First-principles data

cubic Sc3HfN4 [No. 221], start: PBEsol | G₀W₀@PBEsol | electron lifetime at 2 eV (G0W0 on PBEsol): 7.6 fs | electron IMFP at 2 eV from PBEsol-based G0W0: 6.1 nm | electron IMFP at 5 eV from PBEsol-based G0W0: 1.3 nm
orthorhombic ScWO4 [No. 65] | r²SCAN+U | magnetization M: 0.0 Bohr magnetons per atom
rhombohedral TlTmS2 [No. 166] | PBEsol, with HSE06's band energies | μ(m*_DOS/m0)^(3/2) for holes: 20 cm²/(V s) | ab-plane hole mobility μh for tetragonal, trigonal or hexagonal symmetry: 61 cm²/(V s)
YW4C4 [I4/m], (101) surface | r²SCAN | workfunction: 3.7 eV
rhombohedral Li4NiPdCu2H12 [No. 166] | r²SCAN | B0: 81 GPa
YIn11N12 [P3m1] | HSE06 with spin-orbit coupling where it matters, over all directions | electron effective mass m*: 0.11 mₑ
LaCo3O6 [C2/m] | r²SCAN | cell volume per atom: 12 Å³ per atom
orthorhombic ordered GeSe0.5S0.5(010) surface [No. 26] | r²SCAN | specific surface energy: 0.2 J m-2
YbVO4 [I41/amd] | Boltzmann equation in r²SCAN (remark: without scattering by spins) | ratio of largest to smallest principal lattice thermal conductivity at 300 K from the phonon Boltzmann equation at the r²SCAN level: 1.29 | lattice thermal conductivity along the least conductive direction at 300 K (BTE, r2SCAN): 5.01 W/(m·K) | orientationally averaged κ_lat at 300 K from r2SCAN: 5.49 W/(m·K)
Mg6SnO3 [P-3m1] | r²SCAN | electron-phonon resistivity at 300 K: 15 μΩ·cm
cubic Cs2BeTiO4 [No. 216] | PBE0 | calculated Eg: 6.9 eV
hexagonal BaAg5 [No. 191] | r²SCAN+rVV10 | magnetization M: 0.0 Bohr magnetons per atom
Zr2Fe [I4/mcm] | r²SCAN | magnetization M: 0.5 Bohr magnetons per atom
KNaLa2Zn4As4O2 [P4mm], temperature: 300 | Boltzmann equation in PET-MAD, on a structure that the potential relaxed and DFT didn't | MLIP-BTE fraction of phonon thermal conductivity arising from intermode tunneling at 300 K: 6.70 % | Γ_4ph/Γ_total of heat-carrying modes (300 K, BTE, ML potential): 8.8 % | cutoff MFP giving half of the total lattice thermal conductivity at 300 K by the BTE with a machine-learned force field: 10.4 nm | phonon thermal conductivity along a at 300 K from the BTE with MLIP force constants: 3.75 W/(m·K) | lattice thermal conductivity along the b axis at 300 K from the Boltzmann transport equation with a machine-learning potential: 3.75 W/(m·K) | lattice thermal conductivity along the c axis at 300 K (BTE, MLIP): 0.56 W/(m·K)
orthorhombic CdGa4As2Se4(010) surface [No. 21] | r²SCAN+rVV10 | specific surface energy: 0.6 J m-2
CsRbZnPb [Pnma], (310) surface | r²SCAN | specific surface energy: 0.3 J m-2
Tl4O3 [P21/m], carriers: both | HSE | p-type Fermi surface complexity factor calculated with the HSE06 hybrid functional: 1.9 | assured p-type complexity factor at the HSE06 level: 1.8 | HSE06 minimum direct VB1–VB2 splitting near the VBM: 0.11 eV | heavier-carrier mean m* from HSE06: 0.84 mₑ
monoclinic Cs2CdGeSe4 [No. 15] | HSE | calculated Eg: 2.0 eV
cubic MgPtBi [No. 216] | DFT-LDA | enthalpy of formation: -0.6 eV atom⁻¹
orthorhombic MgZnB24C4 [No. 44] | r²SCAN | cell volume per atom: 7 Å³ per atom
cubic CaYNi2H6 [No. 225], spin-orbit: if heavy | r²SCAN | electrical resistivity due to phonon scattering at 300 K in the direction of highest conductivity (r²SCAN plus any spin-orbit coupling correction): 10.76 μΩ·cm | resistivity anisotropy ρ_max/ρ_min (r2SCAN, with any spin-orbit correction): 1.00 | electrical resistivity due to phonon scattering at 77 K in the Ziman approximation, using r2SCAN with any correction for spin-orbit interaction: 1.14 μΩ·cm | relative increase in electron-phonon resistivity with temperature at 300 K in r²SCAN (spin-orbit correction included, if any): 0.550 % per K | electron transport relaxation time τtr at 300 K (Drude model, r2SCAN, incl. any SOC correction): 28.5 fs | plasma frequency ωp (r²SCAN, with any spin-orbit correction): 3.99 eV
tetragonal VZn2Al [No. 123] | r²SCAN | B0: 104 GPa
orthorhombic VCr2SiB5(001) surface [No. 25] | r²SCAN | specific surface energy: 1.7 J m-2
trigonal HfZrO [No. 157] | GGA-PBEsol | electron-phonon resistivity at 300 K along the direction of highest conductivity: 25.53 μΩ·cm | electrical resistivity anisotropy ratio (max/min): 2.59 | phonon contribution to the electrical resistivity at 77 K (Ziman formula): 5.87 μΩ·cm | phonon-limited TCR at 300 K: 0.384 % per K | Drude transport lifetime τtr at T = 300 K: 16.4 fs | Drude plasma frequency ωp from PBEsol: 2.63 eV
tetragonal Li2CuSb(100) surface [No. 129] | r²SCAN | specific surface energy: 0.5 J m-2
hexagonal ordered W0.5Mo0.5S2 [No. 174] | r²SCAN+rVV10 | calculated Eg: 1.1 eV [measured: W0.5Mo0.5S2 (alloy, P63/mmc): band gap 1.4 eV (photoluminescence at ambient conditions)]
rhombohedral CaCdFeTaO6 [No. 146] | r²SCAN+U | mass density: 6.84 g/cm³ | formation energy with respect to competing phases: 25 meV/atom
tetragonal HfSiO4 [No. 141], temperature: 300 | Boltzmann equation in PET-MAD, on a structure that the potential relaxed and DFT didn't | MLIP-BTE fraction of phonon thermal conductivity arising from intermode tunneling at 300 K: 1.86 % | Γ_4ph/Γ_total of heat-carrying modes (300 K, BTE, ML potential): 3.4 % | cutoff MFP giving half of the total lattice thermal conductivity at 300 K by the BTE with a machine-learned force field: 88.4 nm | phonon thermal conductivity along a at 300 K from the BTE with MLIP force constants: 18.73 W/(m·K) | lattice thermal conductivity along the b axis at 300 K from the Boltzmann transport equation with a machine-learning potential: 18.73 W/(m·K) | lattice thermal conductivity along the c axis at 300 K (BTE, MLIP): 26.77 W/(m·K) [measured: thermal conductivity 11 W/(m K) (polycrystal, 295 K)]
orthorhombic La2Al2TeSe5 [No. 38] | r²SCAN+D4 | mass density: 5.88 g/cm³ | formation energy with respect to competing phases: 99 meV/atom
rhombohedral Mo3N2 [No. 166] | GGA-PBEsol | shear modulus of elasticity: 166 GPa | Young's modulus: 430 GPa
monoclinic PrCdZnFeO6 [No. 4] | r²SCAN | mass density: 7.00 g/cm³
trigonal Li5Cu2Si2 [No. 164] | r²SCAN | B0: 55 GPa